Computed values

CaYPt<sub>2</sub> (Fm-3m)
functional: SevenNet-l3i5 (machine-learned potential)
V/N: 21 Å^3/atom

Cs<sub>3</sub>Rb<sub>2</sub>CuSb<sub>2</sub> (R-3m)
functional: DFT (PBEsol)
V/N: 40 Å^3/atom

CuAu-ordered CuInS<sub>2</sub>
functional: DFT (r2SCAN)
V/N: 21 Å^3/atom
measured: CuInS2 (I-42d): volume = 21.22 Å³/atom (diffraction)

TaW<sub>2</sub>Ru<sub>2</sub> (I4/mmm)
functional: BEEF-vdW
V/N: 16 Å^3/atom

Cd2Al2O5 (R3m)
functional: DFT (r2SCAN)
V/N: 12 Å^3/atom

RuAl (P213)
functional: DFT (r2SCAN)
V/N: 14 Å^3/atom
measured: RuAl (Pm-3m): volume = 13.39 Å³/atom (diffraction)

In<sub>7</sub>Sb<sub>2</sub> (P-31m)
functional: vdW-DF-cx
V/N: 26 Å^3/atom

LiAuPbTe2 (P2/c)
functional: DFT (r2SCAN)
V/N: 30 Å^3/atom